Simulation summary

compound  space group  system  method  remark  result  measured
Mn4CoAl5  P4/mmm  -0.5% biaxial strain in the (001) plane  r2SCAN meta-GGA  -  unit-cell edge length a 2.739 Å; unit-cell edge length c 17.25 Å; mass per unit volume 5.308 g/cc; mean NN distance 2.573 Å; d_min(Mn–first shell) 2.620 Å; maximum distance from Mn to its first-shell neighbors 2.739 Å  -
Sc₂In₂P₃F₃  C2, no. 5  ε_[010] = +1.5%, uniaxial  HSE06 hybrid DFT  -  unit-cell edge length a 11.60 Å; lattice parameter b 6.009 Å; unit-cell edge length c 6.821 Å; mass per unit volume 3.791 g/cc; mean NN distance 2.263 Å; d_min(P–first shell) 2.445 Å  -
Co₂B  I4/mcm, no. 140  (001)-plane biaxial strain: +2.4%  DFT (PBEsol)  -  unit-cell edge length a 5.019 Å; unit-cell edge length c 4.068 Å; mass per unit volume 8.340 g/cc; mean NN distance 2.101 Å; d_min(B–first shell) 2.034 Å; maximum distance from B to its first-shell neighbors 2.135 Å  unstrained Co2B (I4/mcm): a = 5.006 Å (295 K, powder XRD), density = 8100 kg/m³
C₂₄H₅₆BiI₉N₄  P1̄, no. 2  ε_[010] = +3%, uniaxial  HSE06 hybrid DFT  doubtful: the cell may not be fully relaxed  unit-cell edge length a 8.718 Å; unit-cell edge length c 14.60 Å  C24H56BiI9N4 (P-1): a = 8.535, b = 10.204, c = 14.076 Å (290 K, X-ray diffraction, on the paper's own axes)
Tl3GaAlSb5  Imm2  +0.8% biaxial strain in the (010) plane  r2SCAN meta-GGA  -  unit-cell edge length a 4.601 Å; lattice parameter b 4.539 Å; unit-cell edge length c 32.79 Å; mass per unit volume 6.396 g/cc; mean NN distance 2.778 Å; d_min(Ga–first shell) 2.710 Å  -
Co₂PtNi  P4/mmm, no. 123  (001)-plane biaxial strain: -2.4%  DFT (PBEsol)  -  unit-cell edge length a 3.492 Å; unit-cell edge length c 3.745 Å; mass per unit volume 13.51 g/cc; mean NN distance 2.470 Å; d_min(Pt–first shell) 2.470 Å; maximum distance from Pt to its first-shell neighbors 2.560 Å  -
IrCu2Al4  Cmmm  at 6 GPa  r2SCAN meta-GGA  -  unit-cell edge length a 6.009 Å; lattice parameter b 8.004 Å; unit-cell edge length c 4.019 Å; mass per unit volume 7.340 g/cc; mean NN distance 2.497 Å; d_min(Cu–first shell) 2.492 Å  -
K₂S₃  Cmc2₁, no. 36  ε_[100] = +0.8%, uniaxial  DFT (PBEsol)  -  unit-cell edge length a 7.225 Å; lattice parameter b 9.974 Å; unit-cell edge length c 7.285 Å; mass per unit volume 2.206 g/cc; mean NN distance 2.506 Å; d_min(K–first shell) 3.080 Å  K2S3 (Cmc21): a = 7.309, b = 9.914, c = 7.473 Å (diffraction, on the paper's own axes); unstrained K2S3 (Cmc21): density = 2.102 g/cm³